Simulation summary

orthorhombic HfZrTi2N4 (space group Pmmm, no. 47) by PET-MAD-S 1.6 (machine-learned potential) => volume 11 Å3/atom
rhombohedral GaSiS (space group R-3m, no. 166) by r2SCAN+rVV10 => volume 21 Å3/atom
rhombohedral Mg3SnTe4 (space group R-3m, no. 166) by PBEsol => volume 27 Å3/atom
tetragonal LaLuCu2O2Se2 (space group P4mm, no. 99) by r2SCAN+D4 => volume 17 Å3/atom
triclinic BaCuO4 (space group P-1, no. 2) by LDA => volume 13 Å3/atom
tetragonal zirconium tetrachloride (ZrCl4) (space group I-42m, no. 121), pressurized to 8 GPa by rVV10 => volume 23 Å3/atom [observed: ZrCl4 (P2/c) at ambient pressure: volume = 27.82 Å³/atom (diffraction)]
monoclinic Y4TeSe3At4 (space group Cm, no. 8) by rVV10 => volume 36 Å3/atom
rhombohedral KLi2Cu3P2 (space group R-3m, no. 166) by PBEsol => volume 17 Å3/atom